crystal & space group & system & theory & remark & result & experiment \\
\hline
CoNi3SiGe3 & Pm & - & MACE-MPA-0 (machine-learned potential) & - & B$_{0}$ 147 GPa & - \\
HfSnO$_{3}$ & No. 148 & - & rev-vdW-DF2 & - & effective mass of electrons 0.98 m_e & - \\
Mg2PBr & - & sheet & LAK & doubtful & valence band maximum below the vacuum level 4.5 eV & - \\
Si$_{2}$N$_{2}$O & No. 36 & -3% biaxial (001) strain at constant perpendicular cell length & GW (G0W0 from PBE) & - & calculated smallest direct gap 7.705 eV & - \\
GeSi3O8 & Cmmm & +1.6% biaxial strain in the (001) plane & DFT (PBEsol) & - & a-axis lattice constant 6.084 Å; b lattice parameter 6.131 Å; cell length c 5.420 Å; calculated density 4.679 g/cm^3; average nearest-neighbor distance ⟨d$_{NN}$⟩ 1.778 Å; d$_{min}$(Si–first shell) 1.761 Å & - \\
SiC & No. 194 & - & SCAN & - & D(E) averaged from about 0.2 eV below to about 0.2 eV above E$_{F}$ 0.094 states/eV per atom & - \\
LiBiHf2O6 & P4/mmm & - & hybrid DFT (HSE06) & - & calculated E$_{g}$ 3.1 eV & - \\
Mg2CdZnO4 & P4/mmm & - & DFT (PBEsol) & - & heat of formation -1.9 eV atom⁻¹ & - \\
CoCdCl$_{4}$ & No. 12 & under biaxial strain of +2.4% in the (100) plane & rev-vdW-DF2 & - & largest single-site spin moment (m$_{max}$) 2.501 Bohr magnetons; energy difference ΔE with respect to the unstrained lattice 5.604 meV per atom; half-trace of the in-plane stress tensor (compression negative) 1.859 GPa & - \\
Al$_{2}$CTe & No. 160 & uniaxially strained by -3% along [1-100] & DFT (PBEsol) & - & atomic volume 19 Å3/atom & - \\
NiCoZrSi$_{2}$ & No. 119 & - & DFT (PBEsol) & - & atomic volume 13 Å3/atom & - \\
Al$_{5}$Cu$_{2}$NiCo$_{2}$ & No. 99 & under biaxial strain of +1.5% in the (001) plane & DFT (PBEsol) & - & atomic volume 12 Å3/atom & - \\
cubic ScN & - & - & DFT (PBEsol) & - & B$_{0}$ 215 GPa & bulk modulus = 221 GPa (powder, synchrotron XRD in a diamond anvil cell to 53.9 GPa) \\
W$_{3}$CsCl$_{9}$ & No. 147 & +1.6% biaxial (0001) strain at constant perpendicular cell length & DFT (PBEsol) & - & energy difference ΔE with respect to the unstrained lattice 0.435 meV per atom; half-trace of the in-plane stress tensor (compression negative) 0.312 GPa & - \\
GaB$_{5}$N$_{4}$P$_{2}$ & No. 8 & - & PBE+D3(BJ) & - & calculated density 2.700 g/cm^3; average nearest-neighbor distance ⟨d$_{NN}$⟩ 1.572 Å; a-axis lattice constant 14.63 Å; b lattice parameter 2.806 Å; cell length c 9.028 Å; β (conventional cell) 126.7 degrees & - \\
Zr6FeTe2 & P-62m & -3% biaxial strain in the (0001) plane & DFT (PBEsol) & - & calculated E$_{g}$ 0.0 eV & - \\
B20 CoSi & P213 & -3% uniaxial strain along [110] & PET-MAD-S 1.6 (machine-learned potential) & - & energy difference ΔE with respect to the unstrained lattice 9.682 meV per atom; uniaxial stress (tension positive) -10.02 GPa & - \\
ilmenite-type ZnSiO$_{3}$ & No. 148 & - & rigid-ion Morse (force field) & - & relative total energy (Imm2 phase taken as zero) -115.4 meV per atom & - \\
Ba2RuTaO6 & Fm-3m & - & CHGNet 0.3.0 (machine-learned potential) & - & modulus of rigidity (Hill average) 42.74 GPa; Young's modulus E in the Hill approximation 116.5 GPa; ν$_{VRH}$ 0.363; polycrystalline longitudinal elastic wave velocity v$_{l}$ 5.040 km s⁻¹; shear sound speed (polycrystalline) 2.338 km s⁻¹; Debye temperature (elastic) 326.4 K & - \\
Ca$_{2}$PI & No. 166 & uniaxially strained by +2.4% along [11-20] & DFT (PBE) & - & static dielectric constant 13 & - \\
BaSrNb2O6 & Fm-3m & - & DFT (r2SCAN) & - & atomic volume 13 Å3/atom & - \\
Ag$_{2}$S & No. 64 & - & DFT (PBEsol) & - & heat of formation 0.0 eV atom⁻¹ & Ag2S (α): formation enthalpy = -33 kJ/mol, or -0.114 eV/atom (298.15 K) \\
PbGe3Se4 & Pm & - & r2SCAN+rVV10 & - & atomic volume 25 Å3/atom & - \\
Li$_{2}$CeP$_{2}$ & No. 129 & - & DFT (PBEsol) & - & heat of formation -0.9 eV atom⁻¹ & - \\
trirutile CrTa$_{2}$O$_{6}$ & No. 136 & - & DFT (r2SCAN) & - & largest single-site spin moment (m$_{max}$) 3.620 Bohr magnetons & - \\
Si$_{5}$C$_{3}$Ge$_{2}$ & No. 160 & - & DFT (LDA) & - & heat of formation 0.4 eV atom⁻¹ & - \\
InGaAsBi & No. 25 & with the lattice vectors of InGaAsSb & DFT (PBEsol) & doubtful & D(E) averaged from about 0.2 eV below to about 0.2 eV above E$_{F}$ 0.069 states/eV per atom & - \\
VTaTi$_{2}$ZrN$_{5}$ & No. 44 & uniaxially strained by -4.5% along [001] & SevenNet-0 (machine-learned potential) & - & energy difference ΔE with respect to the unstrained lattice 14.78 meV per atom; uniaxial stress (tension positive) -10.89 GPa & - \\
SnPb$_{4}$Te$_{5}$ & No. 166 & - & DFT (PBEsol) & - & calculated density 7.985 g/cm^3; average nearest-neighbor distance ⟨d$_{NN}$⟩ 3.199 Å; a-axis lattice constant 4.533 Å; cell length c 55.58 Å; mean distance between the tellurium site and the 6 closest atoms 3.207 Å & - \\
PbSiAs$_{2}$ & No. 160 & under biaxial strain of -0.75% in the (0001) plane & MACE-MPA-0+D3(BJ) (machine-learned potential) & - & softest optical mode frequency at q = 0 (negative if unstable) -29.31 1/cm & - \\
BiNaS$_{2}$ & No. 12 & - & MACE-MPA-0 (machine-learned potential) & - & ΔE vs. I41/amd order -26.68 meV per atom & - \\
Ni$_{2}$Pd$_{2}$SiGe$_{3}$ & No. 6 & - & MACE-MPA-0 (machine-learned potential) & - & heat of formation -0.4 eV atom⁻¹ & - \\